Within TPSS, In2AlSbAs2 (space group Cm) is found to have an atomic volume of 29.0 Å³ per atom.
Within AM05, wurtzite GeC (space group P63mc) (started as wurtzite) (remark: doubtful: it includes the strain energy of another functional's geometry) is found to have a relative energy vs. the R3m polymorph of 2.83 meV atom⁻¹.
zinc-blende AlAs (space group F-43m) was studied in GFN1-xTB (tight binding), where its atomic volume equals 21.7 Å³ per atom. When AlAs (F-43m) is measured, the volume is 22.67 Å³/atom (diffraction).
fcc copper was studied in r2SCAN meta-GGA, where its electronic density of states near the Fermi level (within about 0.2 eV) equals 0.284 states/eV per atom, its mean Fermi speed equals 11.51 10⁵ m/s, its unscreened plasma energy averaged over polarisation directions equals 9.292 eV and its bulk resistivity × MFP, directional mean equals 6.599 10⁻¹⁶ Ω m². When it is measured, the plasma energy is 8.88 eV (Drude fit to measured dielectric function).
Cs4MnGe2O7 (space group P-1) was studied in r2SCAN meta-GGA, where its magnetization M equals 0.36 μ_B/atom.
A nanosheet of VReS4 (lattice fixed to that of MoReS4) was studied in DFT (PBEsol), where its mean nearest-neighbour distance equals 2.343 Å, its vertical distance between the top and bottom atoms equals 3.029 Å and its average V-site bond length (6 nearest neighbors) equals 2.339 Å.
In2GaSb3N6 (space group Cm) was studied in DFT (PBE), where its atomic volume equals 19.0 Å³ per atom.
Within r2SCAN meta-GGA, CSi3 (space group P21/m) is found to have an atomic volume of 15.5 Å³ per atom.
Mg2CdZnO4 (space group P3m1) was studied in DFT (PBEsol), where its atomic volume equals 12.9 Å³ per atom.
Al5PAs2Sb2 (space group R3m) was studied in PET-OMat-S (machine-learned potential), where its atomic volume equals 25.5 Å³ per atom.
TaW2ReS8 (space group P2/m) was studied in r2SCAN+rVV10 (remark: doubtful: it includes the strain energy of another functional's geometry), where its formation energy equals -0.72 eV/atom.
Within DFT (PBE), γ-molybdenum monocarbide (+0.75% shear, axes [1-100] and [11-20]) is found to have a lowest zone-centre optic mode frequency (negative when imaginary) of 516.9 cm⁻¹.
Within rigid-ion Morse (force field), magnesium metagermanate (space group Cm) (uniaxially strained by -0.5% along [100]) is found to have a strain energy of 0.111 meV atom⁻¹ and a σ (uniaxial, tension positive) of -0.656 GPa.
In2GaAlSe6 (space group P-6m2) was studied in MACE-MPA-0 (machine-learned potential), where its polycrystalline shear modulus in the Voigt-Reuss-Hill approximation equals 13.57 GPa, its Young's modulus E in the Hill approximation equals 37.74 GPa, its single-crystal elastic constant C11 equals 77.77 GPa, its single-crystal elastic constant C12 equals 68.37 GPa, its single-crystal elastic constant C13 equals 32.46 GPa and its single-crystal elastic constant C33 equals 97.77 GPa.
ScBiAlInO6 (space group R3) was studied in DFT (PBE), where its atomic volume equals 13.7 Å³ per atom.
Within DFT (PBEsol), lanthanum pentaphosphide (space group P21/m) (+1.5% (001) biaxial strain) (remark: doubtful: this method may have relaxed the cell to another structure than the given one) is found to have a strain energy of 3.805 meV atom⁻¹ and an average of the two in-plane principal stresses (tension taken as positive) of 2.021 GPa.